BiF5 in I4/m by PBE+D3(BJ) (remark: doubtful) -> a-axis length 6.657 angstrom [experiment: a = 6.581, c = 4.229 Å (diffraction)]
Ga3SeTe2 in Cm by PBEsol+D3(BJ) -> calculated band-gap energy 0.7 eV [experiment: Ga3SeTe2 (alloy, C2/m): band gap = 1.78 eV (nanostructure, room-temperature photoluminescence)]
TiPtSi in I-4m2, Ta substituting for Ti, under -0.8% of biaxial strain in the (001) plane (on the ordered crystal's own axes), 25% Ta by PBE -> a-axis length 4.138 angstrom, lattice parameter c 6.018 angstrom, doped-site bond distance d_avg, averaged over the 4 nearest neighbours 2.568 angstrom, change in average atomic volume 1.129 %
(100)-oriented GeSiW surface in I4mm, 6.6 Å film by LDA -> calculated band-gap energy 0.0 eV
GeSi in Cm, As substituting for Ge (next to 3 Ge and 1 Si), under -1% of biaxial strain in the (10-10) plane ({211} on the underlying cubic axes), 16.7% As by r2SCAN -> calculated E_LUMO − E_HOMO 0.000 eV
titanium diantimonide (TiSb2) in I4/mcm by PBEsol -> formation energy -0.5 eV atom⁻¹
As3GaIn4P2 in Imm2 by PBE+D3(BJ) -> alloy formation enthalpy from the Imm2 parent compounds Ga5P2As3 and In5P2As3 6.879 meV atom⁻¹
(100)-oriented Hf3N4Zr surface in Imm2, 4.7 Å film by r2SCAN+rVV10 -> work function φ 4.0 eV
zinc-blende CuCl in F-43m, (110) surface, 7.7 Å film by PBE (remark: doubtful: the cells may differ in a second way, such as a distortion that only some of them made, so their differences needn't come from the stated change) -> surface formation energy 0.0 J/m^2
(11-20)-oriented Be3HgS2Se2 surface in R3m, 7.3 Å film by PBEsol -> calculated minimum direct energy gap 1.744 eV
Ru3CoNi4 in P2/m, Pt substituting for Ni (next to 4 Ni and 8 Ru), 1 in 16 by PBEsol -> substitution energy E_sub 0.1 eV
MgO4Zn3 in Pm-3m by MACE-MPA-0 (machine-learned potential) -> Debye temperature (elastic) 555.0 K
Be2CaGe2 in Cmme, Pb substituting for Ge (4-fold site), 1 in 12 by PET-MAD-S 1.6 (machine-learned potential) -> substitution energy E_sub 1.2 eV
(100)-oriented Ge2Si2TaW surface in C2/m, 12.3 Å film by PBE -> electronic DOS in a window of about ±0.2 eV centered on the Fermi energy 0.561 states/eV per atom
In4AlAs5 in R3m, (11-20) surface, 6.5 Å film by RPBE -> calculated minimum direct energy gap 0.798 eV
Br3Cl2Cr2I, 2D slab by HSE06 (remark: doubtful: it includes the strain energy of another functional's geometry) -> mixing enthalpy ΔH_mix with respect to Cr2Cl3Br3 and Cr2I3Br3 in the same 2D structure -1.195 meV atom⁻¹
MoNbSe4 in P-6m2 by PBE+D3(BJ) -> a-axis length 3.349 angstrom, lattice parameter c 12.59 angstrom
ZrSSe in P-6m2 by LDA -> electronic DOS in a window of about ±0.4 eV centered on the Fermi energy 0.327 states/eV per atom
Y5Pb3 in P63/mcm, neutral H interstitial, 32-atom cell by r2SCAN -> electronic DOS in a window of about ±0.4 eV centered on the Fermi energy 0.576 states/eV per atom
rutile-type iridium(IV) oxide, Fe substituting for Ir, 1 in 8 by r2SCAN (remark: doubtful) -> substitution energy E_sub -1.5 eV
(001)-oriented Al4Ni3 surface in C2/m, 4.5 Å film by vdW-DF-cx -> electronic DOS in a window of about ±0.2 eV centered on the Fermi energy 0.587 states/eV per atom
Ag8Br2I5S in Cm, close pair by PBEsol (remark: doubtful) -> defect–defect interaction energy (negative if attractive) -0.053 eV
AlGaP2 in P3m1, neutral vacant P site (next to 3 Al and 1 Ga), 32-atom cell, from the pure elements by PBE (remark: doubtful) -> energy of formation 3.9 eV
(111)-oriented c-elemental silicon surface, 12.6 Å film, hydrogen-capped by r2SCAN -> calculated band-gap energy 1.2 eV [experiment: bulk Si (Fd-3m): band gap = 1.11 eV (300 K)]